Calculated properties

1. orthorhombic CoTe2 (cobalt ditelluride) (Pnnm, No. 58), (010)-oriented surface, slab thickness = 12.4 Å: DFT (PBEsol) computed bandgap 0.00 eV [measured: bulk CoTe2 (Pnnm): band gap = 0 eV (a metal, no gap)]
2. rhombohedral Cu1 Ge1 In1 O6 Sn1 (R3, No. 146): SCAN (remark: doubtful: it includes the strain energy of another functional's geometry) E_f -1.56 eV atom⁻¹
3. Mg2CdAg3 (P-3m1): DFT (PBE) ρ_calc 7.152 g/cm3, average distance from each atom to its closest neighbor 2.863 Å, lattice parameter a 4.728 Å, c 5.811 Å, avg. distance from Mg to its 8 NNs 2.887 Å, avg. distance from Cd to its 8 NNs 2.927 Å
4. AlGaHfMoO8 (Cm): PET-OMat-S+D3(BJ) (machine-learned potential) (remark: doubtful: the cell and its end members may not have kept one structure) enthalpy of mixing ΔH_mix from the Cm end members Ga2HfMoO8 and Al2HfMoO8 3.370 meV per atom